First-principles data

compound; symmetry; system; expt.; functional; remark; result
TaWN2; Imm2; -; -; DFT (PBEsol); -; average volume per atom 10.4 Å3/atom
ordered Sn0.25Si0.75; P3m1; using the GeSi3 cell parameters; -; PET-OMat-S (machine-learned potential); -; "Hill shear modulus 34.78 GPa; modulus of elasticity (Hill average) 94.37 GPa; C11 157.2 GPa; C12 86.28 GPa; C13 74.03 GPa; C33 207.6 GPa"
zirconium diselenide; -; two-dimensional (2D) nanosheet, uniaxially strained in-plane by +1.5%, normal to a shortest lattice vector; -; DFT (r2SCAN); -; valence band maximum below the vacuum level 5.86 eV
RuSi2; P6/mmm; -; -; DFT (PBE); doubtful; average vF 5.109 10⁵ m/s
Co2NCl; P3m1; -; -; MS2; -; magnetic moment 0.83 μB/atom
calcium disilicide; I4/mmm; -; -; DFT (PBE); doubtful: it includes the strain energy of another functional's geometry; total energy with respect to the R-3m structure (form 1) 206.6 meV per atom
In3GaTe4; -; sheet; -; TPSS; -; E_vac − E_CBM 4.08 eV
nickel phosphorus triselenide; R3; (0001) biaxial strain, ε = +0.75%; -; r2SCAN+rVV10; -; magnetic moment 0.00 μB/atom
NaBiS2; P4/mmm; -; NaBiS2 (alloy, Fm-3m): band gap 1.4 eV (nanostructure, optical absorption); AM05; -; theoretical band-gap energy 0.00 eV
InSnTe2; P4/mmm; (001) biaxial strain, ε = -0.5%; -; DFT (r2SCAN); -; "a 4.443 Å; lattice parameter c 6.313 Å; mass density 6.512 g/cm³; mean distance to the closest neighbouring atom 3.142 Å; min. Te–1NN distance 3.142 Å; first-shell Te bond distance (max.) 3.157 Å"
Ga5AlPSb5; Cm; -; -; SevenNet-0 (machine-learned potential); -; E_form -0.17 eV per atom
ordered Hg0.5Mg0.5S; P6_3mc; -; -; DFT (PBEsol); without LO-TO splitting; ω_max(Γ) 373 cm^-1
MgPbHfTiO6; Amm2; at p = 6 GPa; -; GLLB-SC; -; CBM effective mass 1.14 m_0
ZrNbN2; P4/mmm; -1.5% uniaxial strain parallel to [100]; -; DFT (PBE); -; "lattice parameter c 4.522 Å; mass density 7.742 g/cm³; mean distance to the closest neighbouring atom 2.243 Å; min. Nb–1NN distance 2.243 Å; first-shell Nb bond distance (max.) 2.261 Å; strain averaged over the two transverse directions 0.463 %"
CsSnClI2; Pmmm; -; -; PET-OMAD-S (machine-learned potential); without LO-TO splitting; ω_max(Γ) 116 cm^-1
GaAlNAs; P3m1; (0001) biaxial strain, ε = -2%; -; PBE+D3; -; average volume per atom 16.2 Å3/atom
Mg3CdZn2O6; P3m1; at p = 7.5 GPa; -; PET-OMat-S+D3(BJ) (machine-learned potential); -; average volume per atom 9.8 Å3/atom
In2AlAs3; P3m1; -1.2% uniaxial strain parallel to [11-20]; -; DFT (PBE); -; average volume per atom 27.5 Å3/atom
nickel oxide; R-3m; -; NiO (rocksalt, Fm-3m): hole mass 6 m_e; mBJ; doubtful; direction-averaged hole mass mh (harmonic mean) 1.329 m_0
MgB2Cl8; P-3m1; using the MgB2Br8 cell parameters; -; optB88-vdW; -; theoretical lowest direct band-gap energy E_dir 2.856 eV
ordered Sc0.5In0.5N; P-3m1; -; -; DFT (PBE); -; direction-averaged hole mass mh (harmonic mean) 0.417 m_0
GeSi2O6; C222; +1% uniaxial strain parallel to [001]; -; HSE06@PBE; -; theoretical lowest direct band-gap energy E_dir 6.562 eV
CSiO4; I-4; -; -; DFT (PBE); -; E_form -1.83 eV per atom
perovskite magnesium metagermanate; Pnma; (001) biaxial strain, ε = -0.5%; -; DFT-LDA; -; CBM effective mass 0.38 m_0
HfSiC2; P3m1; -; -; PET-OMat-S+D3(BJ) (machine-learned potential); -; "Hill shear modulus 37.92 GPa; modulus of elasticity (Hill average) 105.9 GPa; C11 297.5 GPa; C12 101.8 GPa; C13 98.57 GPa; C33 347.0 GPa"
beta-tin selenide; -; -; SnSe (Pnma): band gap 0.91 eV (300 K, optical absorption edge); PBE0; doubtful: the k-points may have missed a band edge, or a crossing of bands; theoretical band-gap energy 1.23 eV
ordered Si0.5Ge0.3Sn0.2; R3m; +2.4% uniaxial strain parallel to [0001]; -; DFT (r2SCAN); -; strain averaged over the two transverse directions -0.382 %
InB3P2Sb2; Pm; -; -; PBE+D3; -; average volume per atom 17.8 Å3/atom
InGaO3; R-3; +1.12% shear, axes [1-100] and [11-20]; unstrained InGaO3 (β-Ga2O3 type, C2/m): band gap 3.3 eV (approximate); DFT (PBE); -; theoretical lowest direct band-gap energy E_dir 1.654 eV
Co3Ag; P-6m2; -; -; EAM (force field); -; "Hill shear modulus 51.39 GPa; modulus of elasticity (Hill average) 138.8 GPa; C11 224.0 GPa; C12 133.2 GPa; C13 105.1 GPa; C33 257.6 GPa"
galena (lead sulfide); Fm-3m; under biaxial strain of +1% in the (001) plane, other dimensions fixed; -; DFT-LDA; -; "elastic strain energy 2.694 meV per atom; mean in-plane stress (negative in compression) 1.696 GPa"
Mo3ReS8; Imm2; -1.5% uniaxial strain parallel to [100]; -; PBE+D3(BJ); -; average volume per atom 17.0 Å3/atom